DFT results

Calculations on CaInI3 (calcium indium iodide) in R3m, rhombohedral with PET-OMAD-S (machine-learned potential) yield a shear modulus (VRH average) of 5.82 GPa, an isotropic Young's modulus in the Voigt–Reuss–Hill (VRH) scheme of 15.19 GPa, a c11 of 21.29 GPa, a c12 of 8.38 GPa, a c13 of 9.92 GPa and a c33 of 18.09 GPa.

With PET-OMat-S (machine-learned potential), we obtain for NbIr4Al in F-43m (remark: without LO-TO splitting) a highest Γ-point phonon frequency of 289 cm⁻¹.

With DFT-PBEsol, we obtain for Zr3ReAl3Si2 (zirconium rhenium aluminum silicide) in P-62m, hexagonal a c33 of 248.2 GPa, a c44 of 101.2 GPa, a ν_VRH of 0.252, a longitudinal sound speed in the polycrystalline material of 6.249 km s⁻¹, a S-wave velocity of the polycrystalline material of 3.596 km s⁻¹ and an elastic-constant Debye temperature TD of 462.8 K.

With r²SCAN+D3(BJ)-ATM, we obtain for Sc3Ga2Al2N7 (scandium gallium aluminum nitride) in R3m, rhombohedral (uniaxially strained by -1.2% along [11-20]) a hole effective mass (harmonic mean over directions) of 0.627 m_e, an energy relative to the unstrained structure of 1.827 meV atom⁻¹ and a uniaxial stress (tension positive) of -5.011 GPa.

Calculations on intermetallic Cu3Mg in Pm-3m, cubic with DFT-PBEsol yield a calculated density of 6.922 g/cm^3, an average nearest-neighbor distance ⟨dNN⟩ of 2.632 angstrom, a unit cell dimension a of 3.722 angstrom and an average Mg-site bond length (12 nearest neighbors) of 2.632 angstrom.

Calculations on Bi2S2Te in I4/mmm with DFT-PBEsol yield a min. optical phonon freq. at Γ (imag. as negative) of -49.50 cm⁻¹.

With LDA (VWN), we obtain for CrPt5P in P4/mmm (spins up-up-down) a magnetic moment of 0.14 μB per atom.

Calculations on Al5InP2As4 in P3m1 with vdW-DF-C09 yield a calculated smallest direct gap of 1.383 eV.

With DFT-r2SCAN, we obtain for La2TaNbO8 in P2 (+0.75% shear strain between [100] and [010]) a hole effective mass (harmonic mean over directions) of 1.934 m_e, an energy relative to the unstrained structure of 0.146 meV atom⁻¹ and a τ of 0.442 GPa.

With OFR2, we obtain for intermetallic Co3NiCu2 in Amm2, orthorhombic (remark: doubtful: it includes the strain energy of another functional's geometry) a heat of formation of 0.11 eV per atom.

With PET-OMat-S (machine-learned potential), we obtain for Hf3InC (hafnium indium carbide) in Cmcm, orthorhombic a cell volume per atom of 18.5 Å^3/atom.

Calculations on Cu in Fm-3m (+3% uniaxial strain along [001]) with DFT-PBEsol yield a calculated band gap Eg of 0.00 eV. Experimentally, unstrained Cu (Fm-3m) has a band gap of 0 eV (a metal, no gap).

With DFT-PBEsol, we obtain for AuBi in P21/m a DOS within ~0.2 eV of EF of 0.394 states/eV per atom and an average vF of 10.12 10⁵ m/s.

With DFT-HSE06, we obtain for SnZnSSe in P63mc, hexagonal (at the lattice parameters of HgZnSSe) a calculated smallest direct gap of 1.595 eV.

With DFT-r2SCAN, we obtain for TaNbV2C3 (tantalum niobium vanadium carbide) in R3m, rhombohedral a cell volume per atom of 11.1 Å^3/atom.

Calculations on Cu5SnSi (copper tin silicide) in P4/mmm, tetragonal (uniaxially strained by -1% along [110]) with PET-OMat-S (machine-learned potential) yield an energy relative to the unstrained structure of 0.240 meV atom⁻¹ and a uniaxial stress (tension positive) of -0.594 GPa.

With DFT (LDA), we obtain for C6H12O6Re2S2 in P-1 a calculated band gap Eg of 2.02 eV.

With DFT-HSE06, we obtain for calcium indate in Fd-3m, cubic a ν_VRH of 0.357, a longitudinal sound speed in the polycrystalline material of 5.968 km s⁻¹, a S-wave velocity of the polycrystalline material of 2.811 km s⁻¹ and an elastic-constant Debye temperature TD of 388.1 K.

With DFT-r2SCAN, we obtain for In4Hf2GeO12 in P1, triclinic a cell volume per atom of 11.9 Å^3/atom.

Calculations on Ti4Pd4Cu4Ga2AlIn in I-42m, tetragonal with DFT-PBEsol yield a DOS within ~0.4 eV of EF of 0.483 states/eV per atom.

With r²SCANh, we obtain for LuSiO in R-3m a calculated band gap Eg of 1.34 eV.

With r²SCAN+D3(BJ), we obtain for C6H6N4O2 in P-1, triclinic (external pressure of 2 GPa) a cell volume per atom of 8.3 Å^3/atom. As measured, C6H6N4O2 (P-1) at ambient pressure has a volume of 9.31 Å³/atom (153 K, diffraction).

Calculations on NaMgSbI6 in P312, trigonal with AM05 yield a me* of 0.95 m_e.

With DFT-PBEsol, we obtain for Ti2IrCo in R-3m an elastic-constant Debye temperature TD of 320.6 K.

Calculations on Cs6AgAuO2 (cesium silver gold oxide) in P-6m2, hexagonal with DFT-HSE06 yield a heat of formation of -0.65 eV per atom.

Calculations on intermetallic Fe6Co in R-3m, rhombohedral (external pressure of 4.5 GPa) with rVV10 yield a cell volume per atom of 11.3 Å^3/atom.

With DFT-HSE06, we obtain for Al2Ga2BP5 in R3m, rhombohedral (R3m-type order, 29% pairs of dissimilar atoms) a heat of formation of -0.42 eV per atom.

Calculations on half-Heusler TiPtGe in F-43m (+1.5% uniaxial strain along [110], other dimensions held) with DFT-r2SCAN yield a calculated smallest direct gap of 1.901 eV.

With SevenNet-0 (machine-learned potential), we obtain for intermetallic Ca2VRh3 in R-3m, rhombohedral a heat of formation of -0.40 eV per atom.

Calculations on LaCuGe (lanthanum copper germanide) in P-6m2, hexagonal with SCAN yield a calculated band gap Eg of 0.00 eV.

Calculations on intermetallic HfIr in Pm-3m, cubic (at the lattice parameters of TiIr) with DFT (LDA) yield a calculated band gap Eg of 0.00 eV.

With DFT-PBEsol, we obtain for intermetallic Co9AgCu2 in P-1, triclinic (-1.5% isotropic strain within the (001) plane) a DOS within ~0.4 eV of EF of 1.181 states/eV per atom, a DOS spin polarization near EF of -71.83 %, a maximum atom-resolved spin moment of 1.716 μB, an energy relative to the unstrained structure of 4.463 meV atom⁻¹ and a direction-averaged in-plane stress σip (positive for tension) of -4.450 GPa.